Simulation summary

PtAgSnSb (space group No. 31) by AM05 -> DOS near EF (about ±0.2 eV) 0.483 states/eV per atom
CaBaZr2O6 (space group No. 123) by GGA-PBEsol -> volume 14.2 A^3/atom
InGaSe2 (space group P-6m2) by r²SCAN (remark: doubtful: it includes the strain energy of another functional's geometry) -> ΔHf -0.65 eV/atom
B33 HfNi by GGA-PBEsol -> volume 15.6 A^3/atom
BaLiTeF (space group P4/nmm) by PBE+D3(BJ) -> ΔHf -2.36 eV/atom
Nb6PtPd (space group No. 123) by SevenNet-0 (machine-learned potential) -> volume 17.5 A^3/atom
α-cristobalite SiO2 (space group P41212), -1% uniaxial strain along [001] by Vashishta (force field) -> volume 13.4 A^3/atom; vs experimental value: unstrained SiO2 (P41212): volume = 14.27 Å³/atom (296 K, diffraction)
Zn4SnSiO8 (space group I-4), -1.5% biaxial strain in the (110) plane, other dimensions held by GGA-PBEsol (remark: without LO-TO splitting) -> highest Γ-point phonon frequency 870 cm-1
NaAlSi (space group No. 129), (110) biaxial strain, ε = +1% by DFT-LDA -> DOS near EF (about ±0.2 eV) 0.144 states/eV per atom, total energy per atom referenced to zero strain 0.879 meV/atom, mean in-plane stress σ∥ (positive = tensile) 0.700 GPa
TaIrO4 (space group P21/c) by PET-OMat-S (machine-learned potential) -> bulk modulus B0 236 GPa
Cu3SbS4 (space group I-43m) by GGA-PBEsol -> ΔHf 0.30 eV/atom; vs experimental value: Cu3SbS4 (I-42m): formation enthalpy = -248 kJ/mol (powder, 298 K, EMF)
FeCo9 (space group No. 38), -3% axial strain in the [010] direction by GGA-PBE -> volume 10.8 A^3/atom
Cs2KYCl6 (space group Fm-3m) by DFT-LDA -> calculated minimum direct energy gap 4.872 eV
W3Se5S, sheet, +1% biaxial strain in its plane by Stillinger-Weber (force field) -> total energy per atom referenced to zero strain 2.892 meV/atom, average in-plane stress (tensile positive) 1.479 N/m
PbGa4Te7 (space group P-3m1) by r2SCAN+D3(BJ) -> DOS near EF (about ±0.4 eV) 0.358 states/eV per atom
InGaS2 (space group No. 187) by PBE+D3(BJ) -> bulk modulus B0 33 GPa
HfTiC2 (space group No. 123) by PET-OMat-S (machine-learned potential) -> softest optical mode frequency at q = 0 (negative if unstable) 213.4 cm-1
Ge3Si3N8 (space group No. 174), -1.5% axial strain in the [1-100] direction by GGA-PBEsol -> lattice constant c 3.012 Å, density ρ 4.299 g/cc, mean nearest-neighbour distance 1.768 Å, smallest first-neighbour distance of germanium 1.827 Å, distance from Ge to its farthest first-shell neighbor 1.865 Å, mean lateral strain ε_lat 0.441 %
In4Al2AsSb5 (space group No. 156) by GGA-PBEsol -> volume 31.7 A^3/atom
BiRuO3 (space group No. 160) by GGA-PBEsol -> net magnetic moment μ 0.06 μ_B/atom
KBiTi2O6 (space group No. 25) by GGA-PBEsol -> density ρ 5.816 g/cc, mean nearest-neighbour distance 1.996 Å, unit cell dimension a 3.832 Å, unit-cell edge length b 7.735 Å, average nearest-neighbor distance at the 12-coordinate Bi site 2.771 Å; vs experimental value: K0.5Bi0.5TiO3 (alloy, tetragonal, P4mm): density = 5.77 g/cm³ (ceramic, 298 K, X-ray density, powder XRD Rietveld)
Li2InAlS4 (space group No. 82) by GGA-PBE -> volume 21.8 A^3/atom
SrSi6N8 (space group No. 44) by PBEsol+D3(BJ) -> volume 11.6 A^3/atom; vs experimental value: volume = 11.64 Å³/atom (diffraction)
Al3B5N8 (space group No. 5), (100) biaxial strain, ε = +1.5% by rev-vdW-DF2 -> total energy per atom referenced to zero strain 7.096 meV/atom, mean in-plane stress σ∥ (positive = tensile) 8.901 GPa